First-principles data

At the HSE06@PBE level, α-GaPO4 (+0.75% (0001) biaxial strain) shows a computed bandgap energy of 6.27 eV. As measured, unstrained GaPO4 (P3121) has a band gap of 7.1 eV. According to GGA-PBEsol, YScAl2N4 in P2/m (-1.5% biaxial strain in the (001) plane) has a computed direct band gap of 0.420 eV. At the GGA-PBE level, a sheet of Mo2SeS3 (remark: without LO-TO splitting) shows a top zone-centre optical mode of 440 1/cm. According to SevenNet-l3i5 (machine-learned potential), HfZr2TiN4 in Pmm2 has a lowest zone-center optical phonon frequency (negative if imaginary) of 119.6 1/cm. At the GGA-PBEsol level, Ni8Ge3Si in Imm2 (at 12 GPa) shows a distance from Ni to its farthest first-shell neighbor of 2.600 Å and a ΔV/V_0 of -5.041 %. At the GGA-PBE level, TaNbRu2 in I4/mmm (at 5 GPa) shows a density of states within about 0.2 eV of the Fermi energy of 1.075 states/eV per atom and an average band velocity magnitude at E_F of 4.151 10⁵ m/s. According to GGA-PBE, SiGeN2O in P21 ((100) biaxial strain, ε_∥ = +2%, ε_⊥ = 0) has a m_e* of 0.41 m_0. According to CHGNet 0.3.0 (machine-learned potential), CoNiTe2 in P-3m1 has a lowest zone-center optical phonon frequency (negative if imaginary) of -86.82 1/cm.